DFT results

[HSE06] VIr (C2/m, no. 12): density of electronic states g(E) within roughly 0.4 eV on either side of the Fermi level = 0.779 states/eV per atom
[PBEsol] Pb2HfZrO6 (P1, no. 1), under an applied pressure of 3 GPa: maximum distance from Zr to its first-shell neighbors = 2.197 Å, volumetric change = -2.622 %
[BEEF-vdW] K2NiF4-type calcium orthosilicate (I4/mmm, no. 139), biaxial ε_∥ = +2%, (100) plane: mean atomic volume = 11.3 A^3/atom; vs measured: unstrained Ca2SiO4 (P21/c): volume = 12.33 Å³/atom (diffraction)
[HSE06] Co6SiGe (Fm-3m, no. 225): calculated E_gap = 0.00 eV
[PBEsol] Li2BeSnS4 (I-4, no. 82) (remark: without LO-TO splitting): top zone-centre optical mode = 530 cm-1
[PET-OMAD-S (machine-learned potential)] Cu3Sn (P63/mmc), +2% biaxial strain in the (0001) plane: total energy per atom referenced to zero strain = 4.410 meV per atom, mean in-plane stress σ_∥ (positive = tensile) = 2.403 GPa
[PBEsol] CsBrF2 (Pnnm, no. 58): lowest zone-center optical phonon frequency (negative if imaginary) = 24.98 cm-1, average high-frequency dielectric constant = 2.380, orientationally averaged refractive index in the long-wavelength limit = 1.543
[PBEsol] Mn4Ni4BiSb3 (P-43m, no. 215) (remark: doubtful): spin polarisation near the Fermi level = 60.54 %
[HSEsol] Ca2Sc6O (Fm-3m, no. 225): lowest zone-center optical phonon frequency (negative if imaginary) = 75.37 cm-1
[r2SCAN] Lu3As2S (P-3m1, no. 164): room-temperature resistivity = 18.4 μΩ-cm
[PBEsol] VTaC (R3m, no. 160): E_form = -0.47 eV atom⁻¹
[r2SCAN] Li2InAlSeS3 (P1, no. 1), biaxial ε_∥ = +0.8%, (001) plane: lowest zone-center optical phonon frequency (negative if imaginary) = 90.45 cm-1
[PBEsol] magnesium scandium selenide (I-42m, no. 121): hole effective mass m_h* harmonically averaged over directions = 1.481 m₀, G_H = 7.39 GPa, E_VRH = 20.07 GPa, C11 = 28.51 GPa, C12 = 23.76 GPa
[HSE12s] CoAg2Cu (P4/mmm, no. 123): magnetic moment = 0.65 Bohr magnetons per atom
[r2SCAN] InGaY2N4 (R3m, no. 160): hole effective mass m_h* harmonically averaged over directions = 0.430 m₀
[OFR2] MoAu8 (I4/mmm, no. 139): density of electronic states g(E) within roughly 0.2 eV on either side of the Fermi level = 0.572 states/eV per atom, spin polarisation near the Fermi level = 4.16 %, maximum local spin moment = 2.400 μ_B
[OFR2] PbCd2S2Se (Cmc2_1, no. 36) (remark: doubtful: it includes the strain energy of another functional's geometry): E_form = -0.61 eV atom⁻¹
[LDA] Pb4SSeTe2 (Pmm2, no. 25): E_form = -0.45 eV atom⁻¹
[PET-OMat-S (machine-learned potential)] Co2Sn3Pb (Fmm2, no. 42): mean atomic volume = 19.3 A^3/atom
[HSE06] KGaGeSe4 (I-4, no. 82): mean atomic volume = 30.4 A^3/atom
[r2SCAN] Sr2AgCu (R3m): volumetric mass density = 4.234 g/cc, mean nearest-neighbor separation = 2.937 Å, unit-cell edge length a = 4.504 Å, c-axis lattice parameter = 23.22 Å, average of the 3 shortest interatomic distances from the Ag site = 2.601 Å
[r2SCAN] CdZnPb2Bi4 (I-4): volumetric mass density = 7.817 g/cc, mean nearest-neighbor separation = 2.823 Å, unit-cell edge length a = 6.689 Å, c-axis lattice parameter = 13.56 Å, average of the 4 shortest interatomic distances from the Bi site = 2.914 Å
[r2SCAN+rVV10] RhCu (Amm2, no. 38): density of electronic states g(E) within roughly 0.2 eV on either side of the Fermi level = 1.273 states/eV per atom
[r2SCAN] Ge2SeTe (R-3m, no. 166) (remark: without LO-TO splitting): top zone-centre optical mode = 171 cm-1
[PBEsol] VGaO2 (R-3m, no. 166): density of electronic states g(E) within roughly 0.2 eV on either side of the Fermi level = 0.639 states/eV per atom, Fermi velocity averaged over the Fermi surface = 3.012 10⁵ m/s, G_H = 54.29 GPa, E_VRH = 138.0 GPa, C11 = 175.7 GPa, C12 = 100.9 GPa
[PBEsol] CaCu2SiS4 (I-42m, no. 121): E_form = -0.89 eV atom⁻¹
[PBEsol] Li2ThSnSe4 (P2/m, no. 10): G_H = 20.67 GPa, E_VRH = 52.94 GPa, ν_VRH = 0.280, polycrystalline P-wave velocity = 3.390 km s⁻¹, v_t (polycrystal) = 1.873 km s⁻¹
[HSE12s] CdY3N (Pmmm, no. 47): lowest zone-center optical phonon frequency (negative if imaginary) = 61.31 cm-1
[PET-MAD-S 1.6+D3(BJ) (machine-learned potential)] Cs4SiGeS6 (Cm, no. 8), under an applied pressure of 8 GPa: mean atomic volume = 25.8 A^3/atom
[LDA] CsCuS (Cmcm, no. 63), ε_[010] = +2.4%, uniaxial: calculated E_gap = 1.54 eV
[r2SCAN] AlB3As4 (R3m, no. 160), under an applied pressure of 4 GPa: calculated E_gap = 0.21 eV
[r2SCAN+D3(BJ)+SOC] Cs2RbWF6 (Fm-3m, no. 225): calculated E_gap = 0.00 eV